| Formula | Space group | System | experimental value | Functional | Cell volume per atom [Å³ per atom] |
|---|---|---|---|---|---|
| Li6UO6 (hexalithium uranate) | R-3m, no. 166 | - | volume = 11.35 Å³/atom (diffraction) | PET-MAD-S 1.6 (machine-learned potential) | 11.5 |
| Kr (krypton) | P63/mmc, no. 194 | - | - | rVV10 | 42.2 |
| ZnPb2S2Se | C2 | - | - | vdW-DF2 | 28.6 |
| NiCrF6 | R-3, no. 148 | (0001)-plane biaxial strain: -1% | - | r2SCAN0 | 11.4 |
| ordered Mg0.25Zn0.75S0.25Se0.75 | P3m1, no. 156 | - | - | PET-OMat-S (machine-learned potential) | 23.6 |
| MgSnO3 (magnesium metastannate) | P4/mbm, no. 127 | - | - | MACE-MPA-0 (machine-learned potential) | 12.2 |
| Sn2Pb3Se5 | I4/mmm, no. 139 | (001)-plane biaxial strain: +1% | - | MACE-MPA-0 (machine-learned potential) | 29.7 |
| C10H4N2S2 | P-1, no. 2 | - | volume = 12.78 Å³/atom (173 K, diffraction) | DFT (LDA) | 11.0 |